{"compound": "hexagonal Ag2Au3Sr", "space_group": "P6/mmm", "system": "Cu atom occupying an Au lattice site (Cu_Au), 1/18 substitution", "method": "PBEsol", "substitution energy [eV]": 0.43}
{"compound": "tetragonal SnPt2Sr5", "space_group": "I4/mcm", "method": "r2SCAN", "formation energy [eV/atom]": -0.79}
{"compound": "monoclinic BiSc4AsSe2", "space_group": "P2/m", "system": "S atom occupying a Se lattice site (S_Se) (site 2 of 2), 1/8 substitution", "method": "PBEsol", "density of states within about 0.4 eV of the Fermi level [states/eV per atom]": 0.429}
{"compound": "CaSc4Ga5", "space_group": "P4/mmm", "system": "(110) surface, 4.8 Å film", "method": "HSE06", "calculated band gap [eV]": 0.00}
{"compound": "tetragonal AlGaCu", "space_group": "P4/nmm", "method": "BEEF-vdW", "remark": "doubtful: it includes the strain energy of another functional's geometry", "formation energy [eV/atom]": -0.08}
{"compound": "Sc4ZrCu", "space_group": "P4/mmm", "system": "neutral Sc-on-Cu antisite, 24-atom cell", "method": "HSE06", "density of states within about 0.4 eV of the Fermi level [states/eV per atom]": 1.002}
{"compound": "AgFeY3", "system": "slab model of the (010) surface, ≈8-Å-thick layer, indices in the ordered crystal's lattice basis", "method": "optPBE-vdW", "work function [eV]": 3.13}
{"compound": "tetragonal Cu2Pd", "space_group": "I4/mmm", "system": "(001) slab, thickness t = 4.5 Å", "method": "LDA", "density of states within about 0.2 eV of the Fermi level [states/eV per atom]": 0.448}
{"compound": "hexagonal ordered Na0.5Li0.5O", "space_group": "P63/mmc", "method": "r²SCAN+D4", "volume [Å³/atom]": 10.0}
{"compound": "trigonal CuNiBa6", "space_group": "P-31c", "system": "Zn atom occupying a Ni lattice site (Zn_Ni), 1/4 substitution", "method": "r2SCAN", "density of states within about 0.4 eV of the Fermi level [states/eV per atom]": 1.043}
{"compound": "monoclinic CuAgCo", "space_group": "C2/m", "system": "(100) slab, thickness t = 11.9 Å", "method": "r2SCAN", "magnetic moment [μB/atom]": 0.65}
{"compound": "monoclinic Sr2TeSeV4O16", "space_group": "C2/m", "method": "SCAN0", "calculated band gap [eV]": 3.27}
{"compound": "Ca4Cd3Ag", "space_group": "Im-3m", "method": "r2SCAN", "formation energy [eV/atom]": -0.34}
{"compound": "cubic PtK2", "space_group": "Fm-3m", "method": "r2SCAN", "volume [Å³/atom]": 35.8}
{"compound": "tetragonal Pt4Ta", "space_group": "I4/m", "method": "r²SCAN+SOC", "density of states within about 0.4 eV of the Fermi level [states/eV per atom]": 0.873}
{"compound": "WNi2", "space_group": "P6/mmm", "system": "(10-10) surface, 3.5 Å film", "method": "PBEsol", "density of states within about 0.2 eV of the Fermi level [states/eV per atom]": 1.303, "spin polarisation near the Fermi level [%]": -24.87, "largest spin moment on one atom [μB]": 0.608}
{"compound": "YMn2O6", "space_group": "P-31m", "system": "Zn substituting for Mn, 1 in 6", "method": "HSE06", "net spin moment of the cell [μB]": 10, "largest spin moment on one atom [μB]": 2.645}
{"compound": "hexagonal Sc2CS", "space_group": "P63/mmc", "system": "As atom occupying a S lattice site (As_S), 1/8 substitution", "method": "r2SCAN", "lattice constant a [Å]": 3.449, "lattice constant c [Å]": 12.01, "mean distance from the doped site to its 6 nearest neighbours [Å]": 2.691, "change in volume per atom [%]": 0.810}
{"compound": "tetragonal Fe2YbGe2", "space_group": "I4/mmm", "method": "HISS", "calculated band gap [eV]": 0.00, "experiment": "band gap = 0 eV (a metal, no gap)"}
{"compound": "orthorhombic PtFeRuNb", "space_group": "Pmmm", "system": "neutral Ru on the Nb site (Ru_Nb), supercell of 32 atoms", "method": "r²SCAN+rVV10", "density of states within about 0.4 eV of the Fermi level [states/eV per atom]": 0.662, "spin polarisation near the Fermi level [%]": -24.35, "net spin moment of the cell [μB]": 22.94, "largest spin moment on one atom [μB]": 3.017}
{"compound": "HfTi6Sn4", "space_group": "R-3m", "system": "(10-11) surface, 4.8 Å film", "method": "PBEsol+DMFT", "calculated band gap [eV]": 0.00}
{"compound": "CoCuIn2", "space_group": "P6/mmm", "system": "neutral In-on-Co antisite, 36-atom cell, from the pure elements", "method": "r²SCAN+rVV10", "formation energy [eV]": 1.01}
{"compound": "chalcopyrite cadmium silicon arsenide", "system": "Zr atom occupying a Cd lattice site (Zr_Cd), 1/8 substitution", "method": "vdW-DF2", "remark": "doubtful: the moment doesn't fit the electron count, so bands are partly filled on this k-mesh", "net spin moment of the cell [μB]": 1.774, "largest spin moment on one atom [μB]": 0.744}
{"compound": "tetragonal GaTa4B", "space_group": "P4/mcc", "method": "r2SCAN", "formation energy [eV/atom]": -0.49}